Ti$_3$GeO$_8$ (space group #10) / HSEsol / E$_{form}$: -2.91 eV atom⁻¹
Mg6IrBi2 (space group P-62m) / r2SCAN / net spin moment: 0.00 μ_B/atom
GeTe (space group #63) / r²SCAN+D4 / rigidity modulus: 15 GPa / tensile modulus: 38 GPa [measured: GeTe (R3m): shear modulus 23.4 GPa (ultrasonic pulse-echo time of flight), Young's modulus 50.9 GPa (resonant ultrasound spectroscopy at room temperature)]
Nb4CoGe (space group P4/mcc) / r2SCAN / E$_{form}$: -0.27 eV atom⁻¹
YNbNi$_2$Sn$_2$(0001) (space group #160), spin-unpolarized / r2SCAN (remark: may be polar) / surface energy: 1.42 J m⁻²
Co2FeGa (space group Fm-3m) / r²SCAN+DMFT at 600 K with a fixed double counting, paramagnetic, with an assumed rate for phonons / DMFT resistivity at 600 K: 201 μΩ-cm / Seebeck coefficient S of the paramagnetic phase at T = 600 K from DMFT: -18 μV K⁻¹
SrGeOSe$_2$ (space group #19) / strained cells' levels (r²SCAN, without spin-orbit coupling) / electron DP constant: 1.1 eV
CaCdO$_2$ (space group #166) / Boltzmann equation in r²SCAN / off-diagonal fraction κ$_{OD}$/κ$_L$ at 300 K (BTE, r2SCAN): 3.00 % / anisotropy factor κ$_{lat}$(max)/κ$_{lat}$(min) at T = 300 K from the BTE with the r2SCAN meta-GGA: 1.42 / lowest principal lattice thermal conductivity at 300 K from the phonon Boltzmann equation with r2SCAN force constants: 6.75 W/m·K / mean fractional phonon linewidth at T = 300 K from r²SCAN Boltzmann transport calculations: 2.70 % / κ$_l$,avg at T = 300 K (r²SCAN): 8.6 W/m·K